First-principles data

tetragonal BaTiO3 [P4mm], +0.5% uniaxial strain along [001] | rigid-ion Morse (force field) (remark: doubtful) | cell volume per atom: 12.8 Å³ per atom [expt.: unstrained BaTiO3 (P4mm): volume = 12.86 Å³/atom (diffraction)]
ordered SnS1.5Se0.5 [Imm2] | r2SCAN | cell volume per atom: 24.6 Å³ per atom
ordered Zr0.5Ti0.5N [P2/m], -1.2% uniaxial strain along [001] | MACE-MPA-0 (machine-learned potential) | cell volume per atom: 10.9 Å³ per atom
Ge3SeTe2 [C2/m] | r2SCAN | cell volume per atom: 25.1 Å³ per atom
WMo2S6 [Cm], -0.75% uniaxial strain along [010] | GFN1-xTB (tight binding) | cell volume per atom: 17.2 Å³ per atom
Cu2SnSiO4 [Cm] | rev-vdW-DF2 | cell volume per atom: 15.3 Å³ per atom
NiAgCu4Al2 [R3m] | r2SCAN | cell volume per atom: 12.6 Å³ per atom
Mn3Fe3Ga2C2 [P-4m2] | MACE-MPA-0 (machine-learned potential) | cell volume per atom: 11.2 Å³ per atom
ZrWO5 [I4mm] | LDA | cell volume per atom: 19.2 Å³ per atom
HfGe4SiN8 [R3m], +0.8% biaxial strain in the (10-10) plane | SevenNet-0 (machine-learned potential) | cell volume per atom: 10.6 Å³ per atom
Ba2SrTi3O9 [Cmmm], at 5 GPa | rigid-ion Morse (force field) | cell volume per atom: 12.2 Å³ per atom
PtS-type PtO | r2SCAN (remark: doubtful: two programs disagree under PBEsol) | cell volume per atom: 13.0 Å³ per atom [expt.: volume = 12.34 Å³/atom (diffraction)]
SrHfBi2Sb4 [P4/mmm], +2% biaxial strain in the (001) plane | PBEsol | cell volume per atom: 27.5 Å³ per atom
CdCu3O4 [Pm-3m] | PET-OMat-S (machine-learned potential) | cell volume per atom: 10.8 Å³ per atom
ZrPtSi [P42/mmc] | PBEsol | cell volume per atom: 19.1 Å³ per atom [expt.: ZrPtSi (Pnma): volume = 16.17 Å³/atom (295 K, diffraction)]
BaMnSb2 [I4/mmm] | PET-OMat-S (machine-learned potential) | cell volume per atom: 30.5 Å³ per atom [expt.: volume = 31.22 Å³/atom (diffraction)]